As measured, Na2Se2 (P63/mmc) has a formation enthalpy of -193.9 kJ/mol for NaSe (reaction calorimetry in liquid ammonia).
Task: estimate the HSE06 hybrid DFT result for Na2Se2 (space group P63/mmc).
Answer: E_f -0.93 eV atom⁻¹

Q: What does r2SCAN meta-GGA give for hexagonal InCu4Mn (space group No. 186)?
A: The E_f is -0.06 eV atom⁻¹.

Task: estimate the r²SCAN+rVV10 result for triclinic (CH7N4)(N2SO2F5) (space group No. 2).
Answer: E_f -0.65 eV atom⁻¹

Q: What does r2SCAN meta-GGA give for YMn6Sn6 (space group P6/mmm)?
A: The E_f is -0.19 eV atom⁻¹.

Task: estimate the r2SCAN meta-GGA result for monoclinic KC3O5N4H (space group No. 14).
Answer: E_f -0.35 eV atom⁻¹

Task: estimate the r²SCAN+rVV10 result for monoclinic K3TeCl (space group No. 11).
Answer: E_f -1.58 eV atom⁻¹

Q: What does r2SCAN meta-GGA give for trigonal Ta2CaBa3O9 (space group No. 164)?
A: The E_f is -3.35 eV atom⁻¹.

Task: estimate the HSE06 hybrid DFT result for orthorhombic HgCu2Ce2 (space group No. 65).
Answer: E_f -0.37 eV atom⁻¹

Task: estimate the r²SCAN+U+rVV10 result for Tutton's salt Cs2Mg(SO4)2·6H2O.
Answer: E_f -1.56 eV atom⁻¹

Q: What does r²SCAN+rVV10 give for orthorhombic Lu2Se2S (space group No. 71)?
A: The E_f is -2.15 eV atom⁻¹.

Task: estimate the r2SCAN meta-GGA result for KBBr3 (space group P21/c).
Answer: E_f -1.12 eV atom⁻¹

Q: What does r2SCAN meta-GGA give for Nb5Te (space group Cmmm)?
A: The E_f is -0.10 eV atom⁻¹.

Q: What does r2SCAN meta-GGA give for γ-TiH (space group No. 131)?
A: The E_f is -0.42 eV atom⁻¹.

Task: estimate the HSE06+D3 result for tetragonal AgTmS2 (space group No. 109).
Answer: E_f -1.56 eV atom⁻¹

Q: What does r2SCAN meta-GGA give for cubic MgBa2TeO6 (space group No. 225)?
A: The E_f is -2.52 eV atom⁻¹.

Task: estimate the r2SCAN meta-GGA result for tetragonal Hf2LiH6 (space group No. 139).
Answer: E_f -0.50 eV atom⁻¹